DFT results

1. B2O10Pb4S (space group P2_1/c, no. 14): PBEsol formation energy from the elements -1.70 eV/atom
2. perovskite KCuF3 (space group I4/mcm): vdW-DF-cx volume 13.0 A^3/atom [experimental value: volume = 13.48 Å³/atom (diffraction)]
3. KInS2 (space group C2/c): r2SCAN0 calculated band gap Eg 4.25 eV
4. B2 PtSc (space group Pm-3m, no. 221): revTPSS volume 17.5 A^3/atom [experimental value: volume = 17.48 Å³/atom (diffraction)]